formula & symmetry & method & Debye temperature [K] & experimental value \\
\hline
rock salt lithium chloride & Fm$\bar{3}$m & HSE06+D3 & 466 & Debye temperature = 422 K (calorimetric, limit T to 0 K) \\
EuIr2Si2 & I4/mmm & HSEsol & 392 & Debye temperature = 270 K (single crystal, calorimetric, low-temperature specific heat) \\
Co$_2$Al$_5$ & P6$_3$/mmc & HSE06 & 643 & Debye temperature = 601 K (single crystal, calorimetric, relaxation calorimetry) \\
AlB2-type MnB2 & P6/mmm & PBE0 & 912 & Debye temperature = 630 K (calorimetric, low-temperature heat capacity) \\
AuIn$_2$ & Fm$\bar{3}$m & HSE06+D3 & 192 & Debye temperature = 187 K \\
berthierite (FeSb$_2$S$_4$) & Pnma & r2SCANh & 243 & Debye temperature = 247 K (orthorhombic berthierite, ceramic, calorimetric, heat capacity below 6 K) \\
zirconium silicon sulfide & P4/nmm & r2SCAN0 & 589 & - \\
zinc blende aluminum phosphide & - & HSE06 & 565 & Debye temperature = 687 K (300 K) \\